Computed values

Calculations on MgGeP2O8 (C2/m, monoclinic) (under uniaxial strain of +2% in the [001] direction) with GGA-PBEsol yield a volume per atom of 10.7 Å^3/atom.
Calculations on Ta2O5 (Cmmm, orthorhombic) (initial space group Cmmm) with SevenNet-0+D3(BJ) (machine-learned potential) yield a volume per atom of 14.0 Å^3/atom. Experimentally, Ta2O5 (Pmmm) has a volume of 12.73 Å³/atom (diffraction).
Calculations on Si3CN4 (Pm, monoclinic) with r2SCAN meta-GGA yield a volume per atom of 10.6 Å^3/atom.
Calculations on Cs2Al2Se3S (Pm, monoclinic) with r2SCAN meta-GGA yield a volume per atom of 37.6 Å^3/atom.
Calculations on tetragonal KNbO3 (under uniaxial strain of -3% in the [001] direction) with GGA-PBEsol yield a volume per atom of 12.6 Å^3/atom. Measurements on unstrained KNbO3 (P4mm) find a volume of 12.98 Å³/atom (diffraction).
Calculations on 1T-ZrSe2 with rev-vdW-DF2 yield a volume per atom of 25.4 Å^3/atom.
Calculations on KBaSb (P63/mmc) with GGA-PBEsol yield a volume per atom of 37.4 Å^3/atom.
Calculations on NbCo3Al2 (P4/mmm, tetragonal) (external pressure of 20 GPa) with SevenNet-0 (machine-learned potential) yield a volume per atom of 11.6 Å^3/atom.
Calculations on SrZnSi3 (I4mm, tetragonal) with GGA-PBEsol yield a volume per atom of 18.8 Å^3/atom.
With HSE06+D3, we obtain for SbSI (P3m1, trigonal) a volume per atom of 31.4 Å^3/atom. Measurements on SbSI (Pnma) find a volume of 29.49 Å³/atom (diffraction).
With mBEEF, we obtain for W3VSi2C6 (P3m1, trigonal) (external pressure of 2.5 GPa) a volume per atom of 11.5 Å^3/atom.
Calculations on CaAl2O4 (P21/m, monoclinic) with MACE-MPA-0 (machine-learned potential) yield a volume per atom of 10.7 Å^3/atom. Measurements on CaAl2O4 (P21/c) find a volume of 12.73 Å³/atom (diffraction).
Calculations on LuH2I (R-3m, rhombohedral) with DFT-LDA yield a volume per atom of 15.6 Å^3/atom.
With WC, we obtain for PbHg2ZnTe4 (R3m, rhombohedral) a volume per atom of 35.9 Å^3/atom.
With PET-MAD-S 1.6 (machine-learned potential), we obtain for ZnIn4As4Se (R3m) a volume per atom of 27.4 Å^3/atom.
Calculations on BaCu2S2 (I41/amd) with r2SCAN meta-GGA yield a volume per atom of 25.0 Å^3/atom. Experiment gives BaCu2S2 (Pnma) a volume of 19.67 Å³/atom (diffraction).